Calculations on VCaKO₄ in P2₁/c (temperature: 300) with Boltzmann equation in PET-MAD, on a structure that the potential relaxed and DFT didn't yield a share of the lattice thermal conductivity that is tunnelling between modes at 300 K by the Boltzmann equation in a learned potential of 37.30 %, a share of the heat-carrying phonons' scattering that is by four-phonon collisions at 300 K by the Boltzmann equation in a learned potential of 15.7 %, a free path beyond which half of the heat is carried at 300 K by the Boltzmann equation in a learned potential of 4.6 nm, a lattice thermal conductivity along a at 300 K by the Boltzmann equation in a learned potential of 1.24 W/(m K), a lattice thermal conductivity along b at 300 K by the Boltzmann equation in a learned potential of 0.94 W/(m K) and a lattice thermal conductivity along c at 300 K by the Boltzmann equation in a learned potential of 0.92 W/(m K).
With Boltzmann equation in PET-MAD, on a structure that the potential relaxed and DFT didn't, we obtain for TaCd₂N₃ in Cmc2₁ (temperature: 300) a share of the lattice thermal conductivity that is tunnelling between modes at 300 K by the Boltzmann equation in a learned potential of 1.21 %, a share of the heat-carrying phonons' scattering that is by four-phonon collisions at 300 K by the Boltzmann equation in a learned potential of 7.2 %, a free path beyond which half of the heat is carried at 300 K by the Boltzmann equation in a learned potential of 120.4 nm, a lattice thermal conductivity along a at 300 K by the Boltzmann equation in a learned potential of 13.23 W/(m K), a lattice thermal conductivity along b at 300 K by the Boltzmann equation in a learned potential of 14.10 W/(m K) and a lattice thermal conductivity along c at 300 K by the Boltzmann equation in a learned potential of 15.44 W/(m K).
Calculations on Zn₄SeS₃ in P4̄3m (temperature: 300) with Boltzmann equation in PET-MAD, on a structure that the potential relaxed and DFT didn't yield a share of the lattice thermal conductivity that is tunnelling between modes at 300 K by the Boltzmann equation in a learned potential of 1.37 %, a share of the heat-carrying phonons' scattering that is by four-phonon collisions at 300 K by the Boltzmann equation in a learned potential of 13.4 %, a free path beyond which half of the heat is carried at 300 K by the Boltzmann equation in a learned potential of 297.2 nm, a lattice thermal conductivity along a at 300 K by the Boltzmann equation in a learned potential of 21.84 W/(m K), a lattice thermal conductivity along b at 300 K by the Boltzmann equation in a learned potential of 21.84 W/(m K) and a lattice thermal conductivity along c at 300 K by the Boltzmann equation in a learned potential of 21.84 W/(m K).
With Boltzmann equation in PET-MAD, on a structure that the potential relaxed and DFT didn't, we obtain for Cu₄YAgO₈ in I4̄ (temperature: 300) a share of the lattice thermal conductivity that is tunnelling between modes at 300 K by the Boltzmann equation in a learned potential of 8.38 %, a share of the heat-carrying phonons' scattering that is by four-phonon collisions at 300 K by the Boltzmann equation in a learned potential of 12.2 %, a free path beyond which half of the heat is carried at 300 K by the Boltzmann equation in a learned potential of 37.5 nm, a lattice thermal conductivity along a at 300 K by the Boltzmann equation in a learned potential of 3.72 W/(m K), a lattice thermal conductivity along b at 300 K by the Boltzmann equation in a learned potential of 3.72 W/(m K) and a lattice thermal conductivity along c at 300 K by the Boltzmann equation in a learned potential of 4.94 W/(m K).
Calculations on CsNaZn3O4 in P21/c (temperature: 300) with Boltzmann equation in PET-MAD, on a structure that the potential relaxed and DFT didn't yield a share of the lattice thermal conductivity that is tunnelling between modes at 300 K by the Boltzmann equation in a learned potential of 29.20 %, a share of the heat-carrying phonons' scattering that is by four-phonon collisions at 300 K by the Boltzmann equation in a learned potential of 11.7 %, a free path beyond which half of the heat is carried at 300 K by the Boltzmann equation in a learned potential of 8.0 nm, a lattice thermal conductivity along a at 300 K by the Boltzmann equation in a learned potential of 1.24 W/(m K), a lattice thermal conductivity along b at 300 K by the Boltzmann equation in a learned potential of 1.22 W/(m K) and a lattice thermal conductivity along c at 300 K by the Boltzmann equation in a learned potential of 1.29 W/(m K).
With Boltzmann equation in PET-MAD, on a structure that the potential relaxed and DFT didn't, we obtain for SnNaKSi₃As₆ in C2/c (temperature: 300) a share of the lattice thermal conductivity that is tunnelling between modes at 300 K by the Boltzmann equation in a learned potential of 29.17 %, a share of the heat-carrying phonons' scattering that is by four-phonon collisions at 300 K by the Boltzmann equation in a learned potential of 13.9 %, a free path beyond which half of the heat is carried at 300 K by the Boltzmann equation in a learned potential of 8.4 nm, a lattice thermal conductivity along a at 300 K by the Boltzmann equation in a learned potential of 0.99 W/(m K), a lattice thermal conductivity along b at 300 K by the Boltzmann equation in a learned potential of 0.94 W/(m K) and a lattice thermal conductivity along c at 300 K by the Boltzmann equation in a learned potential of 0.39 W/(m K).
With Boltzmann equation in PET-MAD, on a structure that the potential relaxed and DFT didn't, we obtain for LaBO₃ in Pnma (temperature: 300) a share of the lattice thermal conductivity that is tunnelling between modes at 300 K by the Boltzmann equation in a learned potential of 9.73 %, a share of the heat-carrying phonons' scattering that is by four-phonon collisions at 300 K by the Boltzmann equation in a learned potential of 6.1 %, a free path beyond which half of the heat is carried at 300 K by the Boltzmann equation in a learned potential of 13.0 nm, a lattice thermal conductivity along a at 300 K by the Boltzmann equation in a learned potential of 3.04 W/(m K), a lattice thermal conductivity along b at 300 K by the Boltzmann equation in a learned potential of 3.33 W/(m K) and a lattice thermal conductivity along c at 300 K by the Boltzmann equation in a learned potential of 3.64 W/(m K).
Calculations on CsKLiBiO3 in P21/m (temperature: 300) with Boltzmann equation in PET-MAD, on a structure that the potential relaxed and DFT didn't yield a share of the lattice thermal conductivity that is tunnelling between modes at 300 K by the Boltzmann equation in a learned potential of 14.00 %, a share of the heat-carrying phonons' scattering that is by four-phonon collisions at 300 K by the Boltzmann equation in a learned potential of 14.0 %, a free path beyond which half of the heat is carried at 300 K by the Boltzmann equation in a learned potential of 10.0 nm, a lattice thermal conductivity along a at 300 K by the Boltzmann equation in a learned potential of 1.15 W/(m K), a lattice thermal conductivity along b at 300 K by the Boltzmann equation in a learned potential of 1.38 W/(m K) and a lattice thermal conductivity along c at 300 K by the Boltzmann equation in a learned potential of 0.96 W/(m K).
With Boltzmann equation in PET-MAD, on a structure that the potential relaxed and DFT didn't, we obtain for Ga₅InN₆ in P4̄m2 (temperature: 300) a share of the lattice thermal conductivity that is tunnelling between modes at 300 K by the Boltzmann equation in a learned potential of 0.16 %, a share of the heat-carrying phonons' scattering that is by four-phonon collisions at 300 K by the Boltzmann equation in a learned potential of 4.7 %, a free path beyond which half of the heat is carried at 300 K by the Boltzmann equation in a learned potential of 148.3 nm, a lattice thermal conductivity along a at 300 K by the Boltzmann equation in a learned potential of 112.62 W/(m K), a lattice thermal conductivity along b at 300 K by the Boltzmann equation in a learned potential of 112.62 W/(m K) and a lattice thermal conductivity along c at 300 K by the Boltzmann equation in a learned potential of 61.50 W/(m K).
Calculations on HfSiO₄ in I4₁/amd (temperature: 300) with Boltzmann equation in PET-MAD, on a structure that the potential relaxed and DFT didn't yield a share of the lattice thermal conductivity that is tunnelling between modes at 300 K by the Boltzmann equation in a learned potential of 1.88 %, a share of the heat-carrying phonons' scattering that is by four-phonon collisions at 300 K by the Boltzmann equation in a learned potential of 3.6 %, a free path beyond which half of the heat is carried at 300 K by the Boltzmann equation in a learned potential of 87.7 nm, a lattice thermal conductivity along a at 300 K by the Boltzmann equation in a learned potential of 18.78 W/(m K), a lattice thermal conductivity along b at 300 K by the Boltzmann equation in a learned potential of 18.78 W/(m K) and a lattice thermal conductivity along c at 300 K by the Boltzmann equation in a learned potential of 26.69 W/(m K). As measured, it has a thermal conductivity of 13.3 W/(m K) (polycrystal, 97.6% dense, 303 K, laser flash and hot disk) and a thermal conductivity of 11 W/(m K) (polycrystal, 295 K).
Calculations on LuBN₂ in R3̄c (temperature: 300) with Boltzmann equation in PET-MAD, on a structure that the potential relaxed and DFT didn't yield a share of the lattice thermal conductivity that is tunnelling between modes at 300 K by the Boltzmann equation in a learned potential of 8.16 %, a share of the heat-carrying phonons' scattering that is by four-phonon collisions at 300 K by the Boltzmann equation in a learned potential of 5.2 %, a free path beyond which half of the heat is carried at 300 K by the Boltzmann equation in a learned potential of 32.4 nm, a lattice thermal conductivity along a at 300 K by the Boltzmann equation in a learned potential of 4.30 W/(m K), a lattice thermal conductivity along b at 300 K by the Boltzmann equation in a learned potential of 4.30 W/(m K) and a lattice thermal conductivity along c at 300 K by the Boltzmann equation in a learned potential of 5.43 W/(m K).
With Boltzmann equation in PET-MAD, on a structure that the potential relaxed and DFT didn't, we obtain for In₃CdNaP₄ in R3m (temperature: 300) a share of the lattice thermal conductivity that is tunnelling between modes at 300 K by the Boltzmann equation in a learned potential of 6.67 %, a share of the heat-carrying phonons' scattering that is by four-phonon collisions at 300 K by the Boltzmann equation in a learned potential of 13.9 %, a free path beyond which half of the heat is carried at 300 K by the Boltzmann equation in a learned potential of 7.3 nm, a lattice thermal conductivity along a at 300 K by the Boltzmann equation in a learned potential of 2.28 W/(m K), a lattice thermal conductivity along b at 300 K by the Boltzmann equation in a learned potential of 2.28 W/(m K) and a lattice thermal conductivity along c at 300 K by the Boltzmann equation in a learned potential of 0.49 W/(m K).
With Boltzmann equation in PET-MAD, on a structure that the potential relaxed and DFT didn't, we obtain for La3SbO3 in C2/c (temperature: 300) a share of the lattice thermal conductivity that is tunnelling between modes at 300 K by the Boltzmann equation in a learned potential of 15.07 %, a share of the heat-carrying phonons' scattering that is by four-phonon collisions at 300 K by the Boltzmann equation in a learned potential of 7.5 %, a free path beyond which half of the heat is carried at 300 K by the Boltzmann equation in a learned potential of 16.4 nm, a lattice thermal conductivity along a at 300 K by the Boltzmann equation in a learned potential of 1.67 W/(m K), a lattice thermal conductivity along b at 300 K by the Boltzmann equation in a learned potential of 3.71 W/(m K) and a lattice thermal conductivity along c at 300 K by the Boltzmann equation in a learned potential of 3.45 W/(m K).
Calculations on Sn₂GeTeSe₂ in Pnma (temperature: 300) with Boltzmann equation in PET-MAD, on a structure that the potential relaxed and DFT didn't yield a share of the lattice thermal conductivity that is tunnelling between modes at 300 K by the Boltzmann equation in a learned potential of 8.51 %, a share of the heat-carrying phonons' scattering that is by four-phonon collisions at 300 K by the Boltzmann equation in a learned potential of 13.3 %, a free path beyond which half of the heat is carried at 300 K by the Boltzmann equation in a learned potential of 15.1 nm, a lattice thermal conductivity along a at 300 K by the Boltzmann equation in a learned potential of 0.39 W/(m K), a lattice thermal conductivity along b at 300 K by the Boltzmann equation in a learned potential of 3.27 W/(m K) and a lattice thermal conductivity along c at 300 K by the Boltzmann equation in a learned potential of 1.08 W/(m K).
With Boltzmann equation in PET-MAD, on a structure that the potential relaxed and DFT didn't, we obtain for HgAl4As4Te in Imm2 (temperature: 300) a share of the lattice thermal conductivity that is tunnelling between modes at 300 K by the Boltzmann equation in a learned potential of 4.90 %, a share of the heat-carrying phonons' scattering that is by four-phonon collisions at 300 K by the Boltzmann equation in a learned potential of 14.2 %, a free path beyond which half of the heat is carried at 300 K by the Boltzmann equation in a learned potential of 12.2 nm, a lattice thermal conductivity along a at 300 K by the Boltzmann equation in a learned potential of 3.88 W/(m K), a lattice thermal conductivity along b at 300 K by the Boltzmann equation in a learned potential of 3.11 W/(m K) and a lattice thermal conductivity along c at 300 K by the Boltzmann equation in a learned potential of 0.98 W/(m K).
With Boltzmann equation in PET-MAD, on a structure that the potential relaxed and DFT didn't, we obtain for ZrRhBi in P63mc (temperature: 300) a share of the lattice thermal conductivity that is tunnelling between modes at 300 K by the Boltzmann equation in a learned potential of 2.00 %, a share of the heat-carrying phonons' scattering that is by four-phonon collisions at 300 K by the Boltzmann equation in a learned potential of 5.0 %, a free path beyond which half of the heat is carried at 300 K by the Boltzmann equation in a learned potential of 40.5 nm, a lattice thermal conductivity along a at 300 K by the Boltzmann equation in a learned potential of 4.83 W/(m K), a lattice thermal conductivity along b at 300 K by the Boltzmann equation in a learned potential of 4.83 W/(m K) and a lattice thermal conductivity along c at 300 K by the Boltzmann equation in a learned potential of 3.48 W/(m K).